Computed values

MnInAlS4 [R3m] | r²SCAN+rVV10 with independent particles and HSE06's gap, at long wavelengths | long-wavelength birefringence in the independent-particle approximation: 0.156 | zero-frequency IPA refractive index n(0): 2.38
TeO3 [R-3c] | r²SCAN with independent particles and HSE06's gap, at long wavelengths | long-wavelength birefringence in the independent-particle approximation: 0.032 | zero-frequency IPA refractive index n(0): 2.16
dolomite-type SrSn(BO3)2 [R-3] | r²SCAN with independent particles and HSE06's gap, at long wavelengths | long-wavelength birefringence in the independent-particle approximation: 0.065 | zero-frequency IPA refractive index n(0): 1.70
NiAsO3 [P-31m] | r²SCAN+U with independent particles and r²SCAN+U's gap, at long wavelengths | long-wavelength birefringence in the independent-particle approximation: 0.114 | zero-frequency IPA refractive index n(0): 2.07
fergusonite lutetium niobate [C2/c] | r²SCAN with independent particles and HSE06's gap, at long wavelengths | long-wavelength birefringence in the independent-particle approximation: 0.119 | zero-frequency IPA refractive index n(0): 2.13
InSe2 [C2/m] | r²SCAN with independent particles and HSE06's gap, at long wavelengths | long-wavelength birefringence in the independent-particle approximation: 0.487 | zero-frequency IPA refractive index n(0): 3.12
DySb3S6 [P21/m] | r²SCAN+rVV10 with independent particles and HSE06's gap, at long wavelengths | long-wavelength birefringence in the independent-particle approximation: 0.265 | zero-frequency IPA refractive index n(0): 3.02
ilmenite-type calcium stannate | r²SCAN with independent particles and HSE06's gap, at long wavelengths | long-wavelength birefringence in the independent-particle approximation: 0.038 | zero-frequency IPA refractive index n(0): 1.84
Si2BP [P2221] | r²SCAN with independent particles and G0W0's gap, at long wavelengths | long-wavelength birefringence in the independent-particle approximation: 0.042 | zero-frequency IPA refractive index n(0): 3.25
Zr2La2O5Se2 [I4/mmm] | r²SCAN with independent particles and HSE06's gap, at long wavelengths | long-wavelength birefringence in the independent-particle approximation: 0.020 | zero-frequency IPA refractive index n(0): 2.29
Ca2SnO4 [Pbam] | r²SCAN with independent particles and HSE06's gap, at long wavelengths | long-wavelength birefringence in the independent-particle approximation: 0.035 | zero-frequency IPA refractive index n(0): 1.86
spinel silicon nitride | r²SCAN with independent particles and HSE06's gap, at long wavelengths | long-wavelength birefringence in the independent-particle approximation: 0.000 | zero-frequency IPA refractive index n(0): 2.15 [observed: Si3N4 (amorphous): refractive index 2.05]
CuNdTe2 [P21/c] | r²SCAN with independent particles and HSE06's gap, at long wavelengths | long-wavelength birefringence in the independent-particle approximation: 0.212 | zero-frequency IPA refractive index n(0): 3.37
Lu2Mo3O12 [Pbcn] | r²SCAN with independent particles and HSE06's gap, at long wavelengths | long-wavelength birefringence in the independent-particle approximation: 0.008 | zero-frequency IPA refractive index n(0): 1.79
ruarsite (RuAsS) [P21/c] | r²SCAN with independent particles and HSE06's gap, at long wavelengths | long-wavelength birefringence in the independent-particle approximation: 0.098 | zero-frequency IPA refractive index n(0): 3.86
beta-magnesium molybdate | r²SCAN with independent particles and HSE06's gap, at long wavelengths | long-wavelength birefringence in the independent-particle approximation: 0.030 | zero-frequency IPA refractive index n(0): 1.91 [observed: refractive index 1.82 (powder, at 589 nm, least principal value, grain immersion in white light)]
KScW2O8 (potassium scandium tungstate) [C2/m] | r²SCAN with independent particles and HSE06's gap, at long wavelengths | long-wavelength birefringence in the independent-particle approximation: 0.027 | zero-frequency IPA refractive index n(0): 2.12
Ga2TeS [P3m1] | r²SCAN with independent particles and HSE06's gap, at long wavelengths | long-wavelength birefringence in the independent-particle approximation: 0.027 | zero-frequency IPA refractive index n(0): 2.67
chalcopyrite CuGaSe2 [I-42d] | an independent-particle absorption spectrum (r²SCAN, shifted to HSE06's gap) | long-wavelength birefringence in the independent-particle approximation: 0.010 | spread of the absorption onset energy E_onset between polarisations: 0.11 eV | zero-frequency IPA refractive index n(0): 2.86 | ion-clamped dielectric constant within the independent-particle approximation (IPA): 8.16 | calculated absorption onset relative to the band gap: 0.09 eV [observed: size of the birefringence 0.007 (ne > no), refractive index 2.74 (single crystal, at 2480 nm), electronic permittivity 7.3 (298 K, from refractive index squared)]
wolframite-type manganese molybdate [P2/c] | r²SCAN+U with independent particles and r²SCAN+U's gap, at long wavelengths | long-wavelength birefringence in the independent-particle approximation: 0.321 | zero-frequency IPA refractive index n(0): 2.63 [observed: MnMoO4 (C2/m): refractive index 2.11 (mean index, strongly birefringent)]
WMnMg2O6 [R3] | r²SCAN+U with independent particles and r²SCAN+U's gap, at long wavelengths | long-wavelength birefringence in the independent-particle approximation: 0.019 | zero-frequency IPA refractive index n(0): 2.20
InZn3CuS5 [P1] | r²SCAN+rVV10 with independent particles and HSE06's gap, at long wavelengths | long-wavelength birefringence in the independent-particle approximation: 0.032 | zero-frequency IPA refractive index n(0): 2.40
orthorhombic nickel(II) arsenate | r²SCAN+U with independent particles and r²SCAN+U's gap, at long wavelengths | long-wavelength birefringence in the independent-particle approximation: 0.031 | zero-frequency IPA refractive index n(0): 2.02
InBa2SbSe5 [Cmc21] | r²SCAN+rVV10 with independent particles and HSE06's gap, at long wavelengths | long-wavelength birefringence in the independent-particle approximation: 0.244 | zero-frequency IPA refractive index n(0): 2.80